DFT results

At the HSE06 level, CGeTi₂ MAX phase (+0.5% biaxial strain parallel to (101̄0)) shows a calculated band gap of 0.00 eV. As measured, unstrained CGeTi2 (P63/mmc) has a band gap of 0 eV (a metal, no gap).
At the HSE06 level, rhombohedral ordered In₀.₅Al₀.₅P₀.₂₅As₀.₇₅ [R3m] shows a calculated band gap of 1.50 eV.
According to HSE06+D3, orthorhombic ClN₃ [Cmc2₁] has a calculated band gap of 3.90 eV.
According to HSE06, orthorhombic ordered Mg₀.₇₅Zn₀.₂₅Se [Amm2] (+2% equibiaxial strain in (010), other strain components zero) has a calculated band gap of 2.96 eV.
According to PBEsol, monoclinic ordered TaSi₀.₅Ge₁.₅ [Cm] (cell parameters taken from Mo₂SiGe₃) has a calculated band gap of 0.00 eV. In experiments on unstrained TaSi0.5Ge1.5 (alloy), the band gap is 0 eV (metallic, no gap).
According to GW (G₀W₀@r²SCAN), LaSeO3F [P-1] (-3% uniaxial strain along [001]) has a calculated band gap of 7.44 eV.
According to HSE06, orthorhombic Al₂As₄In₃N [Imm2] has a calculated band gap of 0.00 eV.
According to r2SCAN, tetragonal LaNi₂P₂ [I4/mmm] (-1% biaxial strain parallel to (001)) has a calculated band gap of 0.00 eV. Experiment gives unstrained LaNi2P2 (I4/mmm) a band gap of 0 eV (a metal, no gap).
According to optB88-vdW, Au4Si [I-42m] has a calculated band gap of 0.00 eV.
At the PBEsol level, tetragonal Co₃Ga₂MnW₂ [I4mm] shows a calculated band gap of 0.00 eV.
According to AM05, Sr2CdSb2 [Cmc21] (+1% uniaxial strain along [001]) has a calculated band gap of 0.63 eV.
According to HISS, LaPtIn3 [I4mm] has a calculated band gap of 0.00 eV.
At the HISS level, tetragonal HgNa₂Se₄Si [I4̄2m] shows a calculated band gap of 2.01 eV.
According to HSE06+D3(BJ), monoclinic Se₂SnTe₂Zr [Pm] has a calculated band gap of 0.00 eV.
At the DD-r²SCANH level, Sr2InO3H [I4mm] shows a calculated band gap of 5.21 eV.
According to r²SCAN+D4, rhombohedral ordered Hg₀.₄Cd₀.₆S₀.₈Se₀.₂ [R3m] has a calculated band gap of 0.28 eV.